According to DFT (r2SCAN), α-tin (remark: without LO-TO splitting) has a maximum zone-center phonon frequency (no LO-TO splitting) of 190 cm-1. Experiment gives Sn (diamond cubic (alpha-Sn), Fd-3m) a highest zone-centre phonon of 198 cm⁻¹ (film, 300 K, Raman spectroscopy).